Sr2SeS2 (space group C2/m, monoclinic) by DFT (r2SCAN) => volume 27.3 Å³/atom
LuWO4 (space group P2/c), at 20 GPa by HSEsol => volume 10.5 Å³/atom
Ag2Cu3Al2 (space group C2/m), -1% uniaxial strain along [001] by hybrid DFT (HSE06) => volume 14.3 Å³/atom
HfNbP (space group P-62m, hexagonal) by HSE12 => volume 16.5 Å³/atom
niobium(II) oxide (space group Pm-3m, cubic), -0.5% [111] uniaxial strain by hybrid DFT (HSE06) => volume 12.3 Å³/atom [lab value: unstrained NbO (Pm-3m): volume = 12.44 Å³/atom (diffraction)]
B2 PtAl by PET-OMat-S (machine-learned potential) => volume 14.8 Å³/atom
Mg2Pd3Sn (space group P-3m1, trigonal) by HSE12 => volume 16.4 Å³/atom
Ba2Rh2Al (space group R-3m) by SevenNet-0 (machine-learned potential) => volume 34.8 Å³/atom
Ti2Cu (space group I4/mmm, tetragonal) by MACE-MPA-0 (machine-learned potential) => volume 15.3 Å³/atom
KNa2BN2 (space group I4/mmm, tetragonal) by rev-vdW-DF2 => volume 15.2 Å³/atom
SrBa3S4 (space group Cmmm, orthorhombic) by DFT (r2SCAN) => volume 31.8 Å³/atom
Ba2Cu3Ga (space group Pmm2, orthorhombic) by DFT (PBEsol) => volume 24.2 Å³/atom
BaLu2O4 (space group Fd-3m) by r²SCAN50 => volume 16.6 Å³/atom
NaPt3B (space group P6/mmm) by PET-OMAD-S (machine-learned potential) => volume 14.6 Å³/atom [lab value: volume = 14.67 Å³/atom (diffraction)]
GeSe2 (space group C2221) by DFT (r2SCAN) => volume 30.8 Å³/atom
MgSnTe2 (space group R-3m, rhombohedral), pressurized to 2 GPa by DFT (LDA) => volume 27.3 Å³/atom
YAlIn2N4 (space group P-42m, tetragonal) by PET-OMat-S (machine-learned potential) => volume 15.1 Å³/atom
Ta2HfW5 (space group P-4m2, tetragonal) by revTPSS => volume 16.6 Å³/atom
BeInAlSe4 (space group I-4) by DFT (PBEsol) => volume 23.3 Å³/atom
HfPt2Ga (space group P63/mmc, hexagonal), (11-20) biaxial strain, ε = +0.75% by hybrid DFT (HSE06) => volume 17.2 Å³/atom
CsHg2GaSe4 (space group I222) by r²SCAN+D3(BJ)-ATM => volume 32.0 Å³/atom
Zr4Ti2O3 (space group C2/m, monoclinic) by SevenNet-0 (machine-learned potential) => volume 14.3 Å³/atom
Mo2IrRh (space group Cmmm) by PET-OMat-S (machine-learned potential) => volume 14.9 Å³/atom
PtAu (space group P-3m1) by DFT (LDA) => volume 15.8 Å³/atom